DFT results

Crystal; Symmetry; Case; Theory; Remark; Highest zone-center phonon [cm-1]; experiment
orthorhombic SrCuO2; -; at 2.5 gigapascals; DFT (r2SCAN); without LO-TO splitting; 586; SrCuO2 (Cmcm) at ambient pressure: highest zone-centre phonon 580 cm⁻¹ (single crystal, polarized far-infrared reflectivity fit)
tetragonal Co2 Ge2 Y1; I4/mmm, No. 139; (001) in-plane biaxial strain of -3%; DFT-PBEsol; without LO-TO splitting; 335; -
TeSe2; C2; -; r2SCAN+D3(BJ); without LO-TO splitting; 198; -
tetragonal Co2 Ga1 Sc3; P4/mmm, No. 123; -; DFT (r2SCAN); without LO-TO splitting; 278; -
orthorhombic Bi1 Ga2 O8 Ta1; Cmmm, No. 65; -; DFT-PBEsol; without LO-TO splitting; 799; -
hexagonal Ga1 Ru1 Sc1; P-62m, No. 189; -; DFT-PBEsol; without LO-TO splitting; 311; -
RbRaF6; Pm-3; -1% uniaxial strain along [001]; DFT (r2SCAN); without LO-TO splitting; 314; -
trigonal Lu2 Se3; P-3m1, No. 164; -; DFT (r2SCAN); without LO-TO splitting; 196; -
cubic F6 Li1 Mo1 Na2; Fm-3m, No. 225; -; DFT (LDA); without LO-TO splitting; 619; -
hexagonal Ba1 Si2; P6/mmm, No. 191; -; DFT (r2SCAN); without LO-TO splitting; 428; Ba1 Si2 (orthorhombic, Pnma): highest zone-centre phonon 486 cm⁻¹ (film, Raman microscopy)
HfTa2AlC4; Pmmm; -; PET-OMAD-S (machine-learned potential); without LO-TO splitting; 734; -
cubic In1 N1 Y3; Pm-3m, No. 221; (001) in-plane biaxial strain of +1.5%; DFT-PBEsol; without LO-TO splitting; 431; -
monoclinic Ge2 Pb1 Te3; Cm, No. 8; (001) in-plane biaxial strain of +2%; DFT (r2SCAN); without LO-TO splitting; 160; -
Ga4CN2O; I-42m; on the lattice of Al4CN2O; r2SCAN+D4; without LO-TO splitting; 866; -
tetragonal As4 In2 Mg1 Sn1; I-42m, No. 121; (001) in-plane biaxial strain of +1%; CHGNet 0.3.0 (machine-learned potential); without LO-TO splitting; 207; -
rhombohedral Ag3 Ni2; R-3m, No. 166; -; EAM (force field); without LO-TO splitting; 218; -
rhombohedral ordered In0.2Al0.8N; R-3m, No. 166; (0001) in-plane biaxial strain of -0.8%; DFT-PBEsol; without LO-TO splitting; 799; -
trigonal ordered In0.25Ga0.5Al0.25P; P3m1, No. 156; -; DFT-PBEsol; without LO-TO splitting; 441; -
monoclinic La1 S4 Tl2 Y1; P2/m, No. 10; -; DFT (r2SCAN); without LO-TO splitting; 265; -
In3GaAs4; P-4m2; +1.5% biaxial strain in the (110) plane; DFT (LDA); without LO-TO splitting; 247; -
vacancy-ordered double perovskite Rb2SeBr6; Fm-3m, No. 225; -; DFT-PBEsol; without LO-TO splitting; 224; -
hexagonal Hg3 Pt2 Sr1; P6/mmm, No. 191; -; hybrid DFT (HSE06); without LO-TO splitting; 163; -
rhombohedral B2 Fe1 O6 Tl1; R-3, No. 148; -; PET-OMat-S (machine-learned potential); "not the ground state; without LO-TO splitting"; 1178; -
monoclinic Hf2 S4 Se2 Ti1; Cm, No. 8; -; HSE06+D3(BJ); without LO-TO splitting; 346; -